| formula | space group | case | theory | remark | result | experiment |
|---|---|---|---|---|---|---|
| ScBe3N3 | #194 | compare: mixture | PBEsol | - | volume in PBEsol 8.04 Å³ per atom; formation energy in PBEsol -1.345 eV per atom | - |
| Zr2TlS4 | #11 | compare: mixture | PBEsol | - | volume in PBEsol 24.64 Å³ per atom; formation energy in PBEsol -1.412 eV per atom | - |
| Lu15In4HfN20 | R3m | compare: mixture | PBEsol | - | volume in PBEsol 12.81 Å³ per atom; formation energy in PBEsol -1.517 eV per atom | - |
| Be2Co | #65 | compare: elements | PBEsol | - | volume in PBEsol 8.25 Å³ per atom; formation energy in PBEsol -0.281 eV per atom; largest moment on an atom in PBEsol 0.00 μB | - |
| TaS | #187 | compare: mixture | PBEsol | - | volume in PBEsol 15.00 Å³ per atom; formation energy in PBEsol -0.853 eV per atom | - |
| VAgF6 | #12 | compare: structure | PBEsol | - | volume in PBEsol 15.90 Å³ per atom; formation energy in PBEsol -2.320 eV per atom | - |
| MnPb2O4 | #135 | compare: mixture | PBEsol | - | volume in PBEsol 15.13 Å³ per atom; formation energy in PBEsol -1.377 eV per atom; largest moment on an atom in PBEsol 2.36 μB | MnPb2O4 (P-421c): volume 14.98 Å³/atom (diffraction) |
| Be2TaC2 | #164 | compare: mixture | PBEsol | - | volume in PBEsol 8.45 Å³ per atom; formation energy in PBEsol -0.373 eV per atom | - |
| Zr2Hf4K2C3O6 | #12 | compare: mixture | PBEsol | - | volume in PBEsol 14.19 Å³ per atom; formation energy in PBEsol -2.203 eV per atom | - |
| PbGe24Si11O72 | P2 | compare: mixture | PBEsol | - | volume in PBEsol 15.28 Å³ per atom; formation energy in PBEsol -1.964 eV per atom | - |
| InPt2Lu | #194 | compare: mixture | PBEsol | - | volume in PBEsol 19.21 Å³ per atom; formation energy in PBEsol -0.938 eV per atom | - |
| hcp Al | #194 | compare: elements | PBEsol | - | volume in PBEsol 16.32 Å³ per atom; formation energy in PBEsol 0.032 eV per atom | Al (Fm-3m): volume 16.41 Å³/atom (diffraction) |
| Zn3NiMo6N2 | #4 | compare: mixture | PBEsol | - | volume in PBEsol 12.49 Å³ per atom; formation energy in PBEsol -0.281 eV per atom | - |
| rock-salt HfN | #225 | compare: structure | PBEsol | - | volume in PBEsol 11.40 Å³ per atom; formation energy in PBEsol -1.875 eV per atom | volume 11.53 Å³/atom (diffraction), formation enthalpy -369.3 kJ/mol (298 K) |
| Sc2HfIr | Cmcm | compare: mixture | PBEsol | - | volume in PBEsol 20.19 Å³ per atom; formation energy in PBEsol -0.510 eV per atom | - |
| anatase-type ZrO2 | - | compare: structure | PBEsol | - | volume in PBEsol 14.19 Å³ per atom; formation energy in PBEsol -3.470 eV per atom | ZrO2 (P21/c): volume 11.74 Å³/atom (diffraction); ZrO2 (baddeleyite, P21/c): formation enthalpy -1100.6 kJ/mol (298 K) |
| Co4LaB | #191 | compare: mixture | PBEsol | - | volume in PBEsol 12.43 Å³ per atom; formation energy in PBEsol -0.219 eV per atom; largest moment on an atom in PBEsol 1.59 μB | - |
| SrNi7Al8 | R3m | compare: mixture | PBEsol | - | volume in PBEsol 14.23 Å³ per atom; formation energy in PBEsol -0.567 eV per atom | - |
| Mo3Sb | #223 | compare: elements | PBEsol | - | volume in PBEsol 16.20 Å³ per atom; formation energy in PBEsol 0.069 eV per atom | - |
| Ni6Ho3Ge2 | #229 | compare: mixture | PBEsol | 4f levels left out | volume in PBEsol 14.95 Å³ per atom; formation energy in PBEsol -0.638 eV per atom | - |
| HfCa2O4 | #26 | compare: mixture | PBEsol | - | volume in PBEsol 13.62 Å³ per atom; formation energy in PBEsol -3.271 eV per atom | - |
| V4C3S2 | P-3m1 | compare: mixture | PBEsol | - | volume in PBEsol 11.45 Å³ per atom; formation energy in PBEsol -0.689 eV per atom | - |
| YLiTe5 | #63 | compare: mixture | PBEsol | - | volume in PBEsol 34.19 Å³ per atom; formation energy in PBEsol -0.689 eV per atom | - |
| Mo20FeSi42 | P2 | compare: mixture | PBEsol | - | volume in PBEsol 13.17 Å³ per atom; formation energy in PBEsol -0.555 eV per atom; largest moment on an atom in PBEsol 1.29 μB | - |